Calculated properties

K₂BaCuN₆O₁₂ (Fmmm, No. 69)
functional: r2SCAN+U
enthalpy of formation: -0.92 eV atom⁻¹

AgK₅Sb₂ (R3̄m, No. 166)
functional: r2SCAN+rVV10
enthalpy of formation: -0.52 eV atom⁻¹

AgNi₃Ca₂As₄ (P4̄m2, No. 115)
functional: r2SCAN
enthalpy of formation: -0.64 eV atom⁻¹

Cu₇La₈O₁₉ (C2/c, No. 15)
functional: r2SCAN+U
enthalpy of formation: -2.54 eV atom⁻¹

Be₂₂Re (Fd3̄m, No. 227)
functional: r2SCAN
enthalpy of formation: -0.07 eV atom⁻¹

Co₂CrTi₃P₆O₂₄ (R3, No. 146)
functional: r2SCAN+U
enthalpy of formation: -2.59 eV atom⁻¹

TiNbGa2 (Amm2)
functional: r2SCAN
enthalpy of formation: -0.45 eV atom⁻¹

BaCaAg (P21/c)
functional: r2SCAN
enthalpy of formation: -0.18 eV atom⁻¹

YbNi3 (R-3m)
functional: r2SCAN
enthalpy of formation: -0.28 eV atom⁻¹
experimental value: formation enthalpy = -104 kJ/mol

H₅O₉KS₂ (P2₁/c, No. 14)
functional: r2SCAN
enthalpy of formation: -1.38 eV atom⁻¹

TcAg₃I₂Cl₆ (C2/m, No. 12)
functional: r2SCAN+rVV10
enthalpy of formation: -0.70 eV atom⁻¹

Tc₂SrBa₂N₆ (C2/m, No. 12)
functional: r2SCAN
enthalpy of formation: -0.73 eV atom⁻¹

HfK₂Br₄Cl₂ (C2/m, No. 12)
functional: r2SCAN+rVV10
enthalpy of formation: -1.99 eV atom⁻¹

Re₂YBa₄O₁₂ (R3̄m, No. 166)
functional: r2SCAN
enthalpy of formation: -2.79 eV atom⁻¹

Pd4InSi (Pnma)
functional: r2SCAN
enthalpy of formation: -0.62 eV atom⁻¹

ZrMgBa₂Se₅ (Cmc2₁, No. 36)
functional: r2SCAN+rVV10
enthalpy of formation: -1.92 eV atom⁻¹